Simulation summary

| compound | space group | system | method | remark | result | experiment |
|---|---|---|---|---|---|---|
| ottemannite Sn2S3 | - | - | rev-vdW-DF2 | doubtful | CBM effective mass 0.52 m_e | - |
| Sr2SnS4 | Ama2 | +2.4% biaxial strain in the (010) plane, other dimensions held | mBJ | - | CBM effective mass 0.83 m_e | - |
| trigonal Te | P3221 | - | r2SCAN+D3(BJ)-ATM | - | calculated minimum direct energy gap 0.418 eV | band gap = 0.33 eV (0 K) |
| Nb4N2O | P-6m2 | - | MACE-MPA-0 (machine-learned potential) | - | atomic volume 13 Å³/atom | - |
| LaH2F | P6/mmm | -0.8% uniaxial strain along [11-20] | HSE06@PBE | - | calculated band gap 3.2 eV | - |
| PaIr3 | Pm-3m | +2.4% biaxial strain in the (001) plane | r2SCAN+SOC | - | density of states within about 0.2 eV of the Fermi energy 0.457 states/eV per atom; Fermi-surface average of vF 5.958 10⁵ m/s; strain energy Es 25.83 meV atom⁻¹; average in-plane stress (tensile positive) 9.847 GPa | - |
| Ni3Pd | C2/m | - | EAM (force field) | - | compression modulus 156 GPa | - |
| SrCaRu2O6 | P4/mmm | - | PBEsol | doubtful | density of states within about 0.2 eV of the Fermi energy 0.511 states/eV per atom; spin polarization near the Fermi level 1.36 % | - |
| MgCd3Zn3O7 | Cm | -1.6% uniaxial strain along [001] | revPBE+D3 | doubtful | hole eff. mass (directional harmonic avg.) 0.384 m_e | - |
| β-Zr2N2S | - | at 4.5 GPa | PBEsol | - | atomic volume 14 Å³/atom | Zr2N2S (P63/mmc) at ambient pressure: volume = 14.47 Å³/atom (diffraction) |
| WVSi4 | I4_1/amd | - | PBEsol | - | atomic volume 13 Å³/atom | - |
| InGa2N3 | I-4m2 | +2% biaxial strain in the (001) plane, other dimensions held | PBEsol | without LO-TO splitting | ω_max(Γ) 606 1/cm | - |
| ordered In0.125Al0.875N | P4/mmm | - | PBEsol | - | calculated band gap 2.2 eV | - |
| Ga2AlP2As | P3m1 | - | WC | - | hole eff. mass (directional harmonic avg.) 0.164 m_e | - |
| VFeSb | F-43m | - | MACE-MPA-0 (machine-learned potential) | without LO-TO splitting | ω_max(Γ) 215 1/cm | - |
| ZrNCl | R-3m | -4.5% biaxial strain in the (0001) plane | rev-vdW-DF2 | - | hole eff. mass (directional harmonic avg.) 0.760 m_e; strain energy Es 59.48 meV atom⁻¹; average in-plane stress (tensile positive) -12.95 GPa | - |